Simulation summary

| Crystal | Symmetry | Case | measured | Functional | Volume [A^3/atom] |
|---|---|---|---|---|---|
| AcMg9Ag2 | I41/amd | - | - | DFT-r2SCAN | 23.2 |
| CuCdSb | F-43m | - | - | DFT-r2SCAN | 20.9 |
| tricopper arsenide | P63/mmc | - | Cu3As (P-3c1): volume = 13.48 Å³/atom (diffraction) | DFT-r2SCAN | 12.8 |
| TbAs3Te6 | P21/m | - | - | r2SCAN+rVV10 | 30.0 |
| La3O3(PO4) | C2/m | - | - | DFT-r2SCAN | 16.1 |
| ScInS3 | Fddd | - | - | r2SCAN+rVV10 | 21.8 |
| Sn2WO5 | P21/c | - | - | DFT-r2SCAN | 17.1 |
| CuAl5 | P4/mmm | - | - | DFT (LDA) | 14.8 |
| ThZr2Fe9 | R-3m | - | - | DFT-r2SCAN | 15.0 |
| Gd2HgO4 | P-3m1 | - | - | DFT-r2SCAN | 16.5 |
| CuNi8Rh15O32 | Cm | - | - | r2SCAN+U | 10.9 |
| La3PtCl3 | I4132 | - | - | r2SCAN+rVV10 | 30.2 |
| BaMnF5 | P212121 | - | volume = 14.30 Å³/atom (diffraction) | r2SCAN+rVV10 | 13.8 |
| Ca2PN3 | Cmce | - | - | DFT-HSE06 | 12.5 |
| Ir16Si15Sb | Cm | - | - | DFT-r2SCAN | 14.5 |
| Ba6SrZr(BO3)6 | R-3 | - | - | DFT-r2SCAN | 14.6 |
| ZrInSn | Cmcm | - | - | DFT-r2SCAN | 22.7 |
| Pt3ZnB | R-3m | - | - | DFT-r2SCAN | 14.2 |
| AcBiTe | I4/mmm | - | - | r2SCAN+rVV10 | 35.2 |
| LaHfN2 | R-3m | - | - | DFT-r2SCAN | 14.3 |
| Cd3BeTe4 | I-42m | - | - | r2SCAN+rVV10 | 31.1 |
| Pr2IrSi2 | C2/m | - | - | DFT-r2SCAN | 22.1 |
| MgTiN2 | R-3m | no spin | - | DFT-r2SCAN | 9.8 |
| NiCu6 | R-3m | - | - | DFT-r2SCAN | 11.3 |